Calculations on ordered Si0.5Ge0.5 [I-4m2, #119] with PBE yield a formation energy of 0.3 eV/atom.
Calculations on In3GaP3As [Imm2, #44] (Imm2 order with 50% unlike pairs) with PBE yield a mass per unit volume of 4.701 g cm⁻³, an average nearest-neighbor distance of 2.494 Å, a lattice constant a of 8.339 Å, a b of 8.353 Å and a cell parameter along the c axis of 11.81 Å.
Calculations on Sc2AlGaO6 [R3, #146] with r2SCAN+rVV10 yield a computed electronic band gap of 5.5 eV.
With LDA, we obtain for Fe [Im-3m, #229] (+0.8% biaxial strain in the (001) plane) a mass per unit volume of 8.839 g cm⁻³, an average nearest-neighbor distance of 2.389 Å, a shortest Fe–neighbor distance in the first coordination shell of 2.389 Å, a longest Fe–X distance (X = first-shell neighbor) of 2.389 Å and a strain perpendicular to the (001) plane of -0.854 %. As measured, unstrained Fe (α (bcc), Im-3m) has a density of 7.85 g/cm³.
With SevenNet-0 (machine-learned potential), we obtain for Sb2GaAs3 [P3m1, #156] an average volume per atom of 30 Å³/atom.
With PBEsol, we obtain for BaMo6S8 Chevrel phase (+1.6% biaxial strain in the (0001) plane, other dimensions held) an average nearest-neighbor distance of 2.439 Å, a shortest S–neighbor distance in the first coordination shell of 2.371 Å and a longest S–X distance (X = first-shell neighbor) of 2.604 Å.
Calculations on HfPtSe3Te [P3m1, #156] with LDA (remark: doubtful: it includes the strain energy of another functional's geometry) yield a formation energy of -0.8 eV/atom.
Calculations on cubic perovskite BaTiO3 with PBEsol yield a conduction-band effective mass of 0.57 m_e. As measured, BaTiO3 (P4mm) has an electron mass of 6.5 m_e (n-type).
With PBE, we obtain for Ag2InGaTe4 [Ama2, #40] (+2% biaxial strain in the (001) plane) a longest Te–X distance (X = first-shell neighbor) of 3.000 Å and a strain perpendicular to the (001) plane of -2.733 %.
With PBE, we obtain for CoCu2Al [P2/m, #10] an average volume per atom of 12 Å³/atom.
Calculations on Ag [R-3m, #166] (-1.5% uniaxial strain along [1-100]) with EAM (force field) yield an average volume per atom of 17 Å³/atom. Experiment gives unstrained Ag (Fm-3m) a volume of 17.06 Å³/atom (diffraction).
Calculations on perovskite KNiF3 with r2SCAN (remark: not the ground state) yield a computed electronic band gap of 2.4 eV. Experiment gives KNiF3 (Pm-3m) a band gap of 6.2 eV (cubic perovskite, approximate value).
Calculations on tetragonal TiH2 (+1.6% biaxial strain in the (001) plane) with PET-OMAD-S (machine-learned potential) (remark: without LO-TO splitting) yield a highest phonon wavenumber at q = 0 (without LO–TO splitting) of 1350 cm^-1.
Calculations on MgSb2O6 [P4_2/mnm, #136] (+3% biaxial strain in the (001) plane) with PBE (remark: doubtful) yield a total (electronic + ionic) dielectric constant of 12.
With PBEsol, we obtain for monoclinic GaAlO3 a computed lowest direct bandgap of 3.307 eV. In experiments on GaAlO3 (alloy, R-3c), the band gap is 6.45 eV (film, XPS energy-loss onset).
Calculations on Mg3SSeTe [P3m1, #156] (+1% uniaxial strain along [11-20], other dimensions held) with CHGNet 0.3.0 (machine-learned potential) yield an energy relative to the unstrained structure of 0.465 meV atom⁻¹ and an applied uniaxial stress (σ > 0 for tension) of 0.534 GPa.